Calculated properties

[DFT-r2SCAN] AlC2NaO6 [No. 163]: average volume per atom = 9.8 Å3/atom
[r2SCAN+rVV10] Mn2O6Te [No. 136]: average volume per atom = 10.7 Å3/atom
[r2SCAN+D4] rhombohedral bismuth telluride [No. 166]: average volume per atom = 35.7 Å3/atom [experiment: volume = 33.87 Å³/atom (diffraction)]
[DFT-PBE] monoclinic titanium monoxide: average volume per atom = 10.8 Å3/atom [experiment: volume = 10.80 Å³/atom (diffraction)]
[HSEsol] PRbSn [No. 186]: average volume per atom = 30.4 Å3/atom
[r2SCAN+rVV10] Er2MgSe4 spinel: average volume per atom = 27.1 Å3/atom
[r2SCAN+rVV10] MgS4ThTl2 [No. 15]: average volume per atom = 25.6 Å3/atom
[DFT-r2SCAN] ordered Rb0.6K1.4S [No. 5]: average volume per atom = 35.4 Å3/atom